Computed values

## Mg₈MnMo₁₅O₃₂ (P-1, no. 2)
r2SCAN+U results
mass per unit volume: 5.42 g/cc
decomposition energy ΔE_d (compound minus competing phases): 13 meV/atom

## Zr₆ZnSb₂(10-11) surface (P-62m, no. 189)
r²SCAN results
specific surface energy: 1.8 J m-2

## Ga₈Al₈GeSi₃Sb₈Te₄ (P222, no. 16)
r2SCAN+rVV10 results
G: 33 GPa
Young modulus: 84 GPa

## Ca₄LaAsSe₄ (I4/m, no. 87)
HSE results
computed band-gap energy: 1.5 eV

## Sc₄Se₅S (C2/m, no. 12)
HSE results
magnetic moment: 0.0 μB/atom

## Hf2Cd2N (P-3m1)
r²SCAN results
magnetic moment: 0.0 μB/atom

## Ba₄WO₇(001) surface (P2₁, no. 4)
RPBE results
DFT (RPBE) adsorption energy for H*: 0.36 eV

## α-RhBi₄(100) surface
r2SCAN+rVV10 results
specific surface energy: 0.7 J m-2

## Ba3As14 (R-3m)
r2SCAN+rVV10 results
magnetic moment: 0.0 μB/atom

## PtTi15O32 (P-4m2)
r2SCAN, harmonic results
r2SCAN-calculated lowest optical vibrational frequency at Γ (minus sign for imaginary modes): 70 cm^-1
highest Γ-point phonon frequency without LO-TO splitting (r2SCAN): 826 cm^-1
minimum r2SCAN phonon frequency at cell-doubling zone-boundary points (negative if imaginary): 50 cm^-1
frequency of the leading phonon instability in r²SCAN (negative, 0 if no mode is unstable): 0 cm^-1
maximum phonon wavenumber at the r2SCAN level: 847 cm^-1
mean vibrational frequency from the r²SCAN functional: 388 cm^-1

## Co2HfGa (Fm-3m), (110) surface
r²SCAN results
specific surface energy: 2.2 J m-2

## Be₂SnSiN₄ (I-4, no. 82)
r²SCAN results
mass per unit volume: 4.76 g/cc
E_coh per atom: 5.21 eV/atom

## Mg5PtIn (P4/mmm)
r²SCAN results
formation energy per atom: -0.4 eV/atom

## Fe₅Co₂Pd₅ (P4/mmm, no. 123)
r²SCAN results
compression modulus: 184 GPa

## K2NiF4-type calcium orthogermanate, point defect Ruᵢ
r2SCAN, against HSE06's band edges results
donor energy level below the bottom of the conduction band: 1.56 eV
distance of the deepest charge transition level from the closer band edge: 2.15 eV

## Mg₁₈Ti₆O₂₃ (Pmmm, no. 47)
r²SCAN results
magnetic moment: 0.0 μB/atom

## Sc2GeS4 (Fd-3m)
r²SCAN results
mass per unit volume: 3.07 g/cc
decomposition energy ΔE_d (compound minus competing phases): 84 meV/atom
E_coh per atom: 4.95 eV/atom

## Pt₃CuBe₄(100) surface (Im-3m, no. 229)
r²SCAN results
electron work function: 4.3 eV

## BaSc₃InN₂(001) surface (P4/nmm, no. 129)
r²SCAN results
electron work function: 1.4 eV

## Ba2Sr2O(O2)3 (P4/mmm)
HSE results
computed band-gap energy: 3.4 eV

## copper(I) sulfide (P4₃2₁2, no. 96)
r2SCANh results
average volume per atom: 15 Å³/atom
experimental value: volume = 15.02 Å³/atom (diffraction)

## AgTaTeO₆ (P312, no. 149)
r²SCAN results
magnetic moment: 0.0 μB/atom

## NaLuF4 (P3), (10-12) surface
r²SCAN results
specific surface energy: 0.7 J m-2

## Rb₃BiO (Cm, no. 8)
r2SCAN+rVV10 results
compression modulus: 14 GPa

## Mn₂Fe₇Si₃ (P-1, no. 2)
r²SCAN results
formation energy per atom: -0.2 eV/atom

## Ba₂₄Rh(BO₃)₈P₇ (P-3m1, no. 164)
r²SCAN results
G: 29 GPa
Young modulus: 73 GPa

## W₂AlB₂(111) surface (Cmmm, no. 65)
r²SCAN results
specific surface energy: 2.5 J m-2

## Sc2(CN2)3 (R-3c)
a calculation of effective masses (r2SCAN on HSE06's structure, without spin-orbit coupling) results
abs(E_c↑ − E_c↓): 0.00 eV
energy separation to the next conduction band at the CBM: 0.19 eV
smallest energy separation to the next band among states near the valence band maximum: 0.00 eV
hole effective mass in the lightest direction: 1.33 m_0
largest principal effective mass of holes: 4.45 m_0
energy separation between the VBM and the opposite-spin valence band edge: 0.00 eV

## niobium digermanide (Cmcm, no. 63), isolated P impurity
r²SCAN results
P solution energy E_sol: -0.21 eV
P dissolution enthalpy under solute-saturated conditions: 1.58 eV
misfit volume of P: -1.8 Å3
excess of the dissolution enthalpy at saturation over its element-referenced value: 1.79 eV

## Th₃Co₃Sb₄(110) surface (I-43d, no. 220)
r²SCAN results
electron work function: 4.2 eV

## Nb3Mo2Si3C (P63/mcm), (10-10) surface, sites: 2
the study of adsorption in the RPA (on RPBE's orbitals and structures) results
RPA energy of atop CO relative to its most stable non-atop site: -0.22 eV

## Na₂Pd₂In (P-3m1, no. 164)
r2SCAN+rVV10 results
computed band-gap energy: 0.0 eV